Computed values

r2SCAN with the gap of HSE06, with independent particles run on monoclinic Sc₂(TeO₃)₃ in P2₁/c, gap: HSE06, wavelength: 365, pitch: 164, height: 229 finished: film refractive index at 365 nm = 2.15, film k at 365 nm = 0.00
G₀W₀@r2SCAN run on trigonal YAl₂Si₂ in P3̄m1 finished: G0W0 electron lifetime at 2 eV = 7.9 fs, inelastic mean free path of electrons at 2 eV from one-shot GW = 4.8 nm, inelastic mean free path of electrons at 5 eV from one-shot GW = 1.33 nm, G0W0 quasiparticle lifetime of holes 2 eV below the Fermi level = 16.6 fs, G0W0 hole inelastic mean free path at 2 eV = 9.0 nm
DFT-r2SCAN run on tetragonal Hf₂Ge in I4/mcm finished: r2SCAN resistivity of a square wire of width 8 nm at 300 K = 20.2 micro-ohm cm
DFT-HSE06 run on tetragonal SiS₂ in I4̄2d finished: cell volume per atom = 22.6 Å³/atom; vs lab value: volume = 21.34 Å³/atom (diffraction)
DFT-r2SCAN run on (011̄5)-oriented rhombohedral YScAl₂C₂O₂ surface in R3̄m finished: E_surf = 1.43 J m-2
DFT-r2SCAN run on tetragonal YCuIn₂ in I4/mmm finished: cell volume per atom = 21.4 Å³/atom
DFT-r2SCAN run on YZnPO in R-3m finished: r2SCAN Boltzmann-transport lattice thermal conductivity κ_l along the best-conducting direction at 300 K = 9.80 W/mK
DFT-r2SCAN run on Hg2GeSe4 in I-42m finished: r2SCAN Boltzmann-transport lattice thermal conductivity κ_l along the best-conducting direction at 300 K = 0.78 W/mK
r2SCAN+rVV10 run on (210)-oriented orthorhombic Mg₃HgO₄ surface in Pmn2₁ finished: E_surf = 1.31 J m-2
r2SCAN+U run on monoclinic MnAsO₄ in P2₁/c finished: ρ = 4.46 g/cm3, signed distance to the hull of all other phases (positive above) = -3 meV per atom
TASK run on rhombohedral CdCN₂ in R3̄m finished: computed difference between the minimum direct gap and the fundamental gap with the TASK functional = 0.59 eV
optB86b-vdW run on orthorhombic CaAuIn₂ in Cmcm finished: cell volume per atom = 23.6 Å³/atom; vs lab value: volume = 23.29 Å³/atom (diffraction)
DFT-r2SCAN run on (081)-oriented orthorhombic TiTa₄B₆ surface in Cmmm finished: E_surf = 3.49 J m-2
HSE06 with spin-orbit coupling run on Si2Te in P2/c finished: HSE06+SOC band gap = 0.20 eV, E_inv (HSE06, negative for inverted bands) = 1.31 eV, topologically nontrivial band gap calculated with HSE06 = 0.00 eV
DFT-r2SCAN run on rhombohedral Ag₆Zn₇ in R3̄m finished: formation energy per atom = -0.05 eV per atom
r2SCANh run on alpha-Bi₂Ti₄O₁₁ finished: static k value = 50.9; vs lab value: static permittivity = 51 (microwave dielectric ceramic)
DFT-r2SCAN run on (401̄)-oriented monoclinic Rb₂InGe₄As₇ surface in Cm finished: E_surf = 0.34 J m-2
r2SCAN+rVV10 run on cubic Cd₈Te₇Se in F4̄3m finished: formation energy per atom = -0.54 eV per atom
DFT-HSE06 run on orthorhombic Mn₂VO₅ in Pnma (remark: the magnetic order is undecided) finished: max. atomic moment = 4.18 μ_B, magnetisation μ_0M = 0.12 T, E(lowest non-FM order) − E(FM) = -28 meV per magnetic atom
GLLB-SC run on monoclinic Hg₃ZrS₂Cl₆ in P2₁/c finished: computed minimum direct gap minus fundamental gap from GLLB-SC = 0.02 eV
DFT-r2SCAN run on Ho3Ni6In2 in Im-3m finished: ħω_p (r²SCAN) = 2.20 eV, r2SCAN resistivity of a square wire of width 8 nm at 300 K = 123.9 micro-ohm cm, electrical resistivity due to phonon scattering at 77 K, calculated with Ziman's formula and the r2SCAN functional = 16.71 micro-ohm cm, Drude relaxation time at 300 K = 11.3 fs, temperature coefficient of the phonon-limited resistivity at 300 K in r2SCAN = 0.350 % per K, resistivity ratio of the least conductive to the most conductive direction at the r2SCAN level = 1.00
DFT-r2SCAN run on cubic ScZr₃O in Pm3̄m finished: modulus of rigidity = 63 GPa, Young modulus = 160 GPa
isotropic Eliashberg theory in r2SCAN run on monoclinic Sc₄ZrN₄ in Cm, spin-orbit: if heavy finished: superconducting critical temperature T_c from the isotropic Eliashberg equations = 0.1 K
Boltzmann equation in r2SCAN+rVV10 run on tetragonal In₂AlSb₃ in I4̄m2 finished: relative coherence contribution to the lattice thermal conductivity at 300 K (BTE, r2SCAN) = 0.62 %, lattice thermal conductivity anisotropy ratio κ_max/κ_min at 300 K (BTE, r2SCAN) = 1.70, smallest eigenvalue of the κ_L tensor at 300 K (r2SCAN-BTE) = 8.02 W/mK, r2SCAN Boltzmann-equation mean phonon linewidth relative to frequency at 300 K = 0.76 %, average lattice thermal conductivity at 300 K from the Boltzmann transport equation with r2SCAN = 11.76 W/mK